Calculated properties

| compound | space group | system | theory | remark | result | measured |
|---|---|---|---|---|---|---|
| gaseous CF3CFBr | - | - | ωB97M-V//ωB97X-D3(BJ) | not checked against measurements | adiabatic ionisation potential (AIP) 8.76 eV | - |
| fluorinated monoclinic HfO2(-111), with 18.3 F per nm² | - | surface F atom (bonded to Hf; 0.5 Å below the adsorbate-free surface's top heavy atom) beside intact adsorbed MoO2Cl2, coverage 0.76 per nm² | r²SCAN on r²SCAN+rVV10 geometries | the surface is metastable, as it has a lower form; a bond of the surface opens | initial-state Bader charge of F (no core hole) -0.68 e; Bader charge of F with the core hole (hole charge included) 0.04 e | - |
| the gas-phase dissociative ionization e⁻ + V(NMe2) → V + NMe2⁺ + 2 e⁻ | - | - | B2GP-PLYP-D3(BJ)//ωB97X-D3(BJ) | not checked against measurements; a ground state's spin is unsure; the ion is taken intact, though it has a lower isomer | thermodynamic threshold (T = 0 K) 11.61 eV | - |
| hydroxylated α-cristobalite SiO2(101) (single silanols, 4.9 OH/nm²) | - | C atom (in C16H41HfN4; bonded to 3 H and C; 3.0 Å above the adsorbate-free surface's top heavy atom; one of 7 alike) of reacted Hf(NEt2)4 (turned into C16H41HfN4 (with H from the slab, on O)), surface coverage 0.61 nm⁻² | r²SCAN ΔSCF on r²SCAN+rVV10 geometries | not checked against measurements; other products may be lower | core-level C 1s binding-energy shift (relative to C bonded to 3 H and C in gaseous Hf(NEt2)4) -0.19 eV; initial-state part of the C 1s shift (relative to C bonded to 3 H and C in gaseous Hf(NEt2)4) 0.32 eV; final-state (screening) part of the C 1s shift (relative to C bonded to 3 H and C in gaseous Hf(NEt2)4) -0.51 eV | - |
| H-covered 4H-SiC(000-1) with bilayer steps, apart from the reacting sites | - | reaction CH3* + H* → CH4(g) (recombinative desorption) at two neighbouring atoms of a step's edge (Si-CH3 and Si-H), lateral cell area of 2.62 nm² | HSE06-D3(BJ)//r²SCAN+rVV10 | r2SCAN+rVV10 missed its lab check on barriers; a spin crossing wasn't calculated; a state with two lone dangling bonds may have a lower, spin-polarized form; a structure isn't fully relaxed; its electronic state is in doubt | backward barrier from the adsorbed products 0.83 eV | - |
| Rh(CH3NC(CH3)NCH2)(CO)2* on Al–Rh-terminated RhAl(110) | - | - | optB88-vdW//rev-vdW-DF2 | the same calculation in rev-vdW-DF2 missed its lab check; some starts fell apart, so it may be short-lived | E_f [Rh(s)/CH4(g)/NH3(g)/H2O(g)/H2(g) references] 6.19 eV | - |
| H2O/α-Al2O3(0001) (clean surface) | - | molecular adsorbate, areal density 0.73 nm⁻² | r²SCAN+rVV10 | - | E_def(surface) 0.22 eV; E_def(adsorbate) 0.01 eV; interaction energy of the deformed adsorbate and surface -1.66 eV; nonlocal dispersion contribution to the adsorption energy -0.10 eV; zero-point vibrational energy difference upon adsorption 0.11 eV; maximum harmonic frequency of the adsorbate 3767 cm-1 | - |
| amorphous InGaZnO4 of low density (5.24 g/cm³) | - | O atom (bonded to 2 Ga and 1 Zn; 2.24 Å from the defect) at interstitial H (charge +1; as a hydroxyl; nearest metals Ga at 2.4 Å, Zn at 2.7 Å, Zn at 2.9 Å, Zn at 2.9 Å and Ga at 3.1 Å) | HSE06 on r²SCAN geometries | such values missed their lab check; a learned potential made the glass | ¹⁷O quadrupolar coupling constant C_Q 3.89 MHz | - |
| vacancy-compensated Mg-doped Pca2₁ HfO2, Mg on 3.12% of cation sites and vacancies on 1.56% of O sites | - | εxx = εyy = -1% referred to the polar phase's (001) plane, this phase's own lowest-energy orientation, one SQS realization, Hf31MgO63 | HSE06 on r²SCAN+rVV10 geometries | not checked against measurements | top of the occupied states relative to that of the polar orthorhombic Pca2_1 film, anion-aligned 0.00 eV; ΔEC relative to the polar Pca21 film (aligned at the anions) 0.00 eV | - |
| cyclo[CH2CH2CH2CHCH2CH2CHCH] adsorbed on Al/Ir-terminated IrAl(110) | - | - | r²SCAN+rVV10//rev-vdW-DF2 | the same calculation in rev-vdW-DF2 missed its lab check | formation energy relative to CH4(g) and H2(g) 6.97 eV | - |
| a-InGaZnO (In:Ga:Zn = 1:1:4) | - | Ga atom (neighbours O at 1.83, 1.86, 1.87 and 1.90 Å; nearest metal In at 3.08 Å; 2.41 Å from the defect) at interstitial H (charge +1; as a hydroxyl; nearest metals Ga at 2.4 Å, Zn at 2.6 Å, In at 2.6 Å, Ga at 3.1 Å and Ga at 3.5 Å) | HSE06 on r²SCAN geometries | such values missed their lab check; a learned potential made the glass; the sign means little, as η is near 1 | C_Q(⁷¹Ga) -16.6 MHz; electric field gradient asymmetry parameter 0.95 | - |
| AlN | - | complex formed by hydrogen at an interstitial site and a native nitrogen interstitial (H_i–N_i), charge +1, spin 1/2, about C1 symmetry, nucleus: Al with 4 N at 1.84 to 1.88 Å, 1.86 Å from the atom with the most spin | PBEsol on HSE06 geometries | - | aluminum-27 nuclear quadrupole coupling eQV_zz/h 7.04 MHz; spin density integrated over the atom's Voronoi cell 0.000 electrons | - |
| Be-doped rock-salt MgO (2 Be replacing Mg in 16 formula units) | - | one quasi-random cell, (001) film at 0% biaxial strain, space group Cm, pseudocubic axes a ≤ b | DFT (PBEsol) | not checked against measurements; includes local shifts around the defects | mean polar displacement Δ_Mg along a 0.027 Å; average Mg polar off-centering along b 0.012 Å; avg. Mg polar shift ∥ c 0.027 Å; ionic polarization P_ion (nominal charges) 19.2 μC/cm2 | - |
| formation of the SiH(NH2)⁺/H⁻ ion pair in electron collisions with free SiH2(NH2) molecules | - | - | B2GP-PLYP-D3(BJ)//ωB97X-D3(BJ) | not checked against measurements | thermodynamic threshold (T = 0 K) 10.00 eV | - |
| surface step Mo(CH3)Br3* + H* → MoBr3* + CH4* on the (110) face of molybdenum | - | - | r²SCAN+rVV10//rev-vdW-DF2 | the same calculation in rev-vdW-DF2 missed its lab check; the path may rise further; only an estimate, as no saddle converged; a reactant or product has no intact minimum | ΔE‡ from the separately adsorbed reactants 1.14 eV | - |
| gaseous SbEtCl2⁺ | - | doublet, cation of: dichloro(ethyl)antimony | ωB97X-D3(BJ) | - | distance from central Sb to ligand C 2.228 Å; distance from central Sb to ligand Cl 2.260 Å; minimum C-Sb-Cl angle 104 degrees; maximum C-Sb-Cl angle 105 degrees; angle Cl-Sb-Cl 102 degrees | - |
| β-Si3N4(0001) surface with 6.0 OH/nm² and 6.0 NH/nm² | - | reaction O-H* + HfCl4 → O-HfCl3* + HCl (first ligand exchange), lateral cell area of 1.50 nm² | transition-state theory on RPBE//r²SCAN+rVV10 | r2SCAN+rVV10 missed its lab check on barriers; a lower path may exist; the products lie above the transition state | log rate (base 10, s⁻¹ per free site) with the gas at 1 Torr as the initial state, at 100 °C -20.6; log rate (base 10, s⁻¹ per free site) with the gas at 1 Torr as the initial state, at 200 °C -16.2; log rate (base 10, s⁻¹ per free site) with the gas at 1 Torr as the initial state, at 300 °C -13.4; log rate (base 10, s⁻¹ per free site) with the gas at 1 Torr as the initial state, at 400 °C -11.4 | - |
| the reaction RuH(PF2)2(PF3)2* → RuH(PF2)(PF3)2* + PF2* on Ru(0001) | - | - | optB88-vdW//rev-vdW-DF2 | this method puts whole depositions too far uphill; a bond is so stretched that an adsorbate may be little more than its pieces | surface reaction energy ΔE, each adsorbate in its own cell -0.10 eV | - |
| aqueous cleavage of the Si-O bond of Si(OSi(OH)3)F2-OSi(OH)3 (a cluster model of SiO2) by H3PO4 | - | explicit solvation by 3 further H2O, 1 mol dm⁻³ etchant, by an associative mechanism | r²SCAN-D4/SMD//B3LYP-D4 | this method missed its lab check; in ωB97M-V/SMD it lies below a neighboring minimum, so is no barrier from that side | free energy of the Si–O bond-forming transition state TS1 relative to the isolated reactants at 25 °C 12.7 kJ mol⁻¹ | - |
| one Nb atom on free-standing pristine monolayer 1H-MoS2 | - | - | HSE06+rVV10 on r²SCAN+rVV10 geometries | the same calculation in r2SCAN+rVV10 missed its lab check; a lower state that displaces an atom of the sheet isn't counted | binding energy at the most stable site, relative to the free atom (positive = bound) 2.69 eV | - |
| hexagonal BaIr2In9 | P6/mmm, hexagonal | - | DFT (r2SCAN) | - | a 8.921 Å; unit-cell edge length c 4.331 Å | a = 8.855, c = 4.27 Å (293 K, diffraction) |
| first intermediate in the cleavage of the Si–N bond of the SiCN cluster model Si(NH2)3-NHSi(CH3)3 by HF2⁻ in water | - | 3 further explicit waters, etchant at 1 mol/L, associative path; at this point: adduct | B3LYP-D4/C-PCM | - | Si–N distance to the leaving group 1.750 Å; Si-F bond length (entering group) 1.721 Å; ∠(new bond, bond to LG) 94 degrees | - |
| C_i near the SiO2/4H-SiC(1-100) interface | - | 1.1 Å into the amorphous SiO2 from interface 1, bonded to 1 C + 1 O at charge +2, bonded to 1 O + 2 Si at charge -2 | TASK | one site in one model; includes a wider rearrangement of the stack; the same calculation in HSE06 missed its lab check | ε(0/-1) − E_VBM, 4H-SiC 2.28 eV | - |
| am-Ga2O3 | - | O atom (bonded to 3 Ga at 1.83 to 1.85 Å), non-defective cell, melt-quench realization 3 | r²SCAN with semicore states | such values missed their lab check; a learned potential made the glass | ¹⁷O quadrupolar coupling constant C_Q 5.22 MHz | - |
| bare RuAl(110) | - | surface Ru atom (bonded to 8 Al and 6 Ru; 2.1 Å below the surface's top heavy atom; one of 8 alike) | r²SCAN ΔSCF on r²SCAN+rVV10 geometries | its lab check passed, but had no case like this; its calibration, in a metal, may not carry over | Ru 3d5/2 core-level binding energy (CLBE, Fermi-level reference, aligned to one measured peak) 278.81 eV | - |
| bare (111) face of copper | - | reaction BuSH → SBu* + H* (by S-H scission; BuSH = butanethiol), supercell area 0.88 nm², p_gas = 10 Pa | transition-state theory on r²SCAN+rVV10 | this method missed its lab check on sticking probabilities | Arrhenius activation energy of the reaction from the adsorbed state at 250 °C 0.30 eV; log10(ν / s⁻¹) of the reaction out of the adsorbed state at 250 °C 13.1; log10 of the forward rate constant from the adsorbed state (s⁻¹) at 250 °C 10.2; base-10 logarithm of the reverse rate coefficient in s⁻¹ at 250 °C 2.8; base-10 logarithm of the reactive sticking coefficient, 250 °C 0.0 | - |
| a-SiO2 with OH:Si = 1:6 (Si36O75H6 cell) | - | reaction Si-O + NH3 → Si-NH2 + H-O of one molecule with one Si-O bond, single site chosen for a low-energy product: bond length 1.62 Å, Si under attack with 4 O neighbors, departing O with 2 Si neighbors and a bond angle of 152° | transition-state theory on r²SCAN+rVV10 | not checked against measurements; the glass is a bond-switching model; rough, as the saddle's unstable mode wasn't resolved; no tunnelling or back reaction | base-10 logarithm of the ZPE-inclusive rate prefactor in s⁻¹ at 900 °C 11.3 | - |
| calcium-doped ZrO2, monoclinic P21/c polymorph, 6.25% cation-site substitution, 3.12% of O sites vacant as compensation | - | σ = 0, single SQS configuration, Zr30Ca2O62 | HSE06 on r²SCAN+rVV10 geometries | not checked against measurements; the polar phase is strongly distorted | energy relative to the polar orthorhombic Pca2_1 phase -47.4 meV per formula unit | - |
| MoP | P-6m2 | free-standing 0.48 nm diameter [2-1-10] nanowire, 4 atoms per repeat, as Mo2P2, 300 K, current along the wire | PBEsol + non-self-consistent spin-orbit coupling on rescaled r²SCAN geometries | not checked against measurements | ballistic conductance 2.15 G₀; specific ballistic conductance Gb/A 0.946 ×10¹⁵ S/m²; ballistic conductance per unit area relative to bulk 1.51; conductivity relative to bulk at the same constant relaxation time 0.617 | - |
| tetragonal ZrNi2Al5 | I4/mmm, tetragonal | r2SCAN-optimized geometry | r²SCAN + Boltzmann transport with a constant relaxation time | this method missed its lab check on Hall coefficients for a constant mean free path; so anisotropic that a polycrystal's value can lie far from the mean | weak-field ordinary Hall coefficient at 295 K with the magnetic field along the a axis 1.92 ×10⁻¹⁰ m³/C; RH (ordinary, B → 0, B ∥ c, T = 295 K, negative if electron-like) -0.045 ×10⁻¹⁰ m³/C; direction-averaged ordinary low-field Hall coefficient RH at 295 K (negative for electrons) 1.26 ×10⁻¹⁰ m³/C | - |
| H/In2O3(111) (bixbyite, 2.3 atoms nm⁻² adsorbed on the clean surface) | - | removal of one surface atom as H2O(g), A = 1.78 nm² per surface cell | RPBE//r²SCAN+rVV10 | not checked against measurements; an upper bound; electrons probably enter the slab's conduction band, so it's sensitive to the cell and method | ΔE_removal at the most favorable site found, with any ligands drawn from the surface 0.60 eV | - |
| Ir_3 adsorbed on Si0.5Ge0.5(100)-(2×1) with two H atoms per surface dimer, one at each end | - | lowest-energy configuration found, surface reaction allowed | rev-vdW-DF2 | the same calculation in r2SCAN+rVV10 missed its lab check; may include a change of the surface itself; it reacts with the surface, and a lower structure may well be missing | −E_form per atom of the adsorbed cluster, relative to isolated adatoms (positive = stable) 1.08 eV; formation energy per atom relative to the bulk metal 0.83 eV; binding energy per atom relative to free atoms (positive = bound) 6.88 eV | - |